[G0W0 and the Bethe-Salpeter equation, for the lowest exciton, which may be dark or indirect] orthorhombic holmium cobaltite, geometry optimized at the r²SCAN+U level (remark: 4f levels left out): calculated E_g^opt = 1.14 eV
[r2SCAN meta-GGA] SrFeN2 in P21/c: occupation n_3d per Fe atom = 6.2, iron 3d band centre (filled states only, Fermi level at zero) = -3.81 eV, occupation n_2p per N atom = 4.3, nitrogen 2p band centre (filled states only, Fermi level at zero) = -3.74 eV
[r²SCAN + SOC] NbMnCoPt in Pmmm: magneto-crystalline anisotropy energy density K_MCA = 1.53 MJ/m³, magnetocrystalline anisotropy energy = 0.27 meV per magnetic atom, anisotropy field B_a = 6.5 T, magnetic hardness parameter √(K/(μ₀M_s²)) = 2.33, theoretical limit of the magnetic energy product (BH)_max = 70 kJ/m³
[HSE06 hybrid DFT] rhombohedral LaAlO3 in R-3c, Sr on La's site next to Sr on La's site (remark: the host may rearrange around Sr_La–Sr_La(+1)): transition level ε(+/0) measured from the VBM = 0.12 eV, transition level ε(+/0) measured down from the CBM = 5.35 eV
[r2SCAN meta-GGA] ZrIrGe in Pnma: V_zz(Ir) = -8.26 ×10²¹ V/m², electric field gradient asymmetry η at the iridium nucleus = 0.69
[HSE06 hybrid DFT] Ce4O4Se3 in Amm2: calculated E_g (direct) = 1.77 eV [experiment: optical gap 1.69 eV (diffuse reflectance)]
[DD-RSH-CAM] indium gallium zinc oxide (ZnInGaO4) in R3m, zinc-site chromium (Cr_Zn): transition level ε(3+/2+) measured from the VBM = 0.53 eV, transition level ε(3+/2+) measured down from the CBM = 3.93 eV, transition level ε(2+/+) measured from the VBM = 2.30 eV, transition level ε(2+/+) measured down from the CBM = 2.16 eV
[HSE06 hybrid DFT] hexagonal germanium dioxide, yttrium-yttrium pair (Y_Ge–Y_Ge): net spin moment at charge 0 = 0 Bohr magnetons